Simulation summary

KMnP (P63/mmc, hexagonal)
functional: r²SCAN
largest atomic magnetic moment: 4.02 μ_B
volume magnetization μ0M: 0.00 T
magnetic energy difference ΔE = E_other − EFM (lowest-energy other order): -113 meV per magnetic atom
experimental value: KMnP (P4/nmm): ordered moment = 3.96 μB (powder, for Mn, 12 K, neutron diffraction)

CaCu3Ni2W2O12 (Pn-3, cubic)
functional: r²SCAN+U
largest atomic magnetic moment: 1.71 μ_B
volume magnetization μ0M: 0.00 T
magnetic energy difference ΔE = E_other − EFM (lowest-energy other order): -2 meV per magnetic atom

Ca2ZnIrO6 (P21/c, monoclinic)
functional: r²SCAN
largest atomic magnetic moment: 1.13 μ_B
volume magnetization μ0M: 0.00 T
magnetic energy difference ΔE = E_other − EFM (lowest-energy other order): -31 meV per magnetic atom

FeSnSe2O6 (P-1)
functional: r²SCAN+U+rVV10
largest atomic magnetic moment: 3.92 μ_B
volume magnetization μ0M: 0.00 T
magnetic energy difference ΔE = E_other − EFM (lowest-energy other order): -161 meV per magnetic atom

Be4SnS4 (Pm, monoclinic)
functional: r²SCAN+rVV10
largest atomic magnetic moment: 0.14 μ_B
volume magnetization μ0M: 0.00 T
absolute value of the spin polarization at EF: 0.00 %

TaMn (P4/nmm, tetragonal)
functional: r²SCAN
largest atomic magnetic moment: 3.23 μ_B
volume magnetization μ0M: 0.00 T
absolute value of the spin polarization at EF: 0.00 %
magnetic energy difference ΔE = E_other − EFM (lowest-energy other order): -23 meV per magnetic atom

Li4FeNbSi2O9(O2) (Pm, monoclinic)
functional: r²SCAN
largest atomic magnetic moment: 3.79 μ_B
volume magnetization μ0M: 0.00 T
magnetic energy difference ΔE = E_other − EFM (lowest-energy other order): -71.8 meV per magnetic atom

Y2BiNiO6 (P21/c, monoclinic)
functional: r²SCAN+U+rVV10
largest atomic magnetic moment: 1.67 μ_B
volume magnetization μ0M: 0.00 T
magnetic energy difference ΔE = E_other − EFM (lowest-energy other order): -46 meV per magnetic atom